Computed values

Compound & Space group & System & Functional & V/N [Å3/atom] & observed \\
\hline
Ta$_8$Ni$_3$Pt & I4$_1$22 & - & EAM (force field) & 16.0 & - \\
Li3PO4 & Pnma & +3% biaxial strain in the (010) plane & r2SCAN+D3(BJ)-ATM & 10.0 & unstrained Li3PO4 (Pnma): volume = 9.83 Å³/atom (diffraction) \\